Computed values

1. SrCaTi2O6 (#121), (001) plane strained biaxially by -0.8%: MACE-MPA-0 (machine-learned potential) volume 11.8 Å³ per atom
2. MgZnO2 (P3m1), +3% biaxial strain in the (0001) plane: PET-OMAD-S (machine-learned potential) volume 12.0 Å³ per atom
3. TaSiC2 (#186): PBE volume 12.4 Å³ per atom
4. zinc-blende indium arsenide (#216), (001) plane strained biaxially by -3%: PBEsol+D3 volume 27.3 Å³ per atom; vs lab value: unstrained InAs (F-43m): volume = 27.79 Å³/atom (diffraction)
5. CsCl-type silver chloride: PBE+D3(BJ) volume 19.3 Å³ per atom; vs lab value: AgCl (Fm-3m): volume = 21.33 Å³/atom (diffraction)
6. half-Heusler ScAuSn: r²SCAN volume 22.5 Å³ per atom; vs lab value: volume = 22.04 Å³/atom (diffraction)
7. MoV3Se8 (#12): LDA volume 18.4 Å³ per atom
8. Ga4SbAs2P (#111), (001) plane strained biaxially by +2%: PBE volume 25.1 Å³ per atom
9. demicheleite-(Br) (bismuth sulfobromide) (#62), (100) plane strained biaxially by -1.5%: PET-OMat-S+D3(BJ) (machine-learned potential) volume 26.4 Å³ per atom; vs lab value: unstrained BiSBr (Pnma): volume = 26.00 Å³/atom (diffraction)
10. SnRuAs2 (#160): TPSS volume 24.4 Å³ per atom
11. YLuO3 (#167): PBEsol volume 13.5 Å³ per atom
12. delta′-niobium nitride (#194): r²SCAN volume 10.7 Å³ per atom; vs lab value: volume = 10.55 Å³/atom (diffraction)
13. Ca2Fe6P5 (#139): PBE volume 13.9 Å³ per atom
14. ScBi2AlO6 (#146): PBE volume 12.8 Å³ per atom
15. ordered W0.25Mo0.75S2 (#187), uniaxial strain ε = +1.5% along [11-20]: GFN1-xTB (tight binding) (remark: doubtful: it relaxed to a cell whose proportions differ from the given one's by over 8%) volume 17.7 Å³ per atom
16. Y2Li2MgSn (#187): PBE volume 24.4 Å³ per atom
17. VNb3S4Se4 (#164): PBE+D3(BJ) volume 19.0 Å³ per atom
18. KScNb2O6 (#123): r²SCAN volume 12.6 Å³ per atom
19. In5ScN6 (#25): MACE-MPA-0 (machine-learned potential) volume 15.9 Å³ per atom
20. tetragonal SiS2 (I-42d): PBE volume 23.2 Å³ per atom; vs lab value: volume = 21.34 Å³/atom (diffraction)
21. HfZrCSe (#160), (0001) plane strained biaxially by -2.4%: WC volume 15.6 Å³ per atom
22. ordered Hf0.75Zr0.25O2 (#25), (001) plane strained biaxially by -1.6%: PBE volume 11.0 Å³ per atom
23. Re6InGeC2 (#123): PET-OMat-S (machine-learned potential) volume 14.0 Å³ per atom
24. RbO4I (#216), under an applied pressure of 3 GPa: MACE-MPA-0 (machine-learned potential) volume 21.7 Å³ per atom; vs lab value: RbO4I (I41/a) at ambient pressure: volume = 19.04 Å³/atom (diffraction)
25. elpasolite Cs2KScCl6 (Fm-3m): PET-OMat-S (machine-learned potential) volume 33.9 Å³ per atom
26. aluminum antimonide (#119): PET-OMAD-S (machine-learned potential) volume 22.6 Å³ per atom; vs lab value: AlSb (F-43m): volume = 28.86 Å³/atom (diffraction)
27. NiRu (P4/mmm): PBE volume 12.5 Å³ per atom
28. CoZn2WO6 (R3): PBE+U volume 11.2 Å³ per atom
29. Mn3SeO6 (#146): MACE-MPA-0 (machine-learned potential) volume 11.9 Å³ per atom
30. Li2LaIn (#225): PBEsol volume 21.7 Å³ per atom
31. NaLaHfPbO6 (F-43m): SevenNet-0 (machine-learned potential) volume 14.5 Å³ per atom
32. Al4NPAs2 (#8), (001) plane strained biaxially by +3%: MACE-MPA-0 (machine-learned potential) volume 19.3 Å³ per atom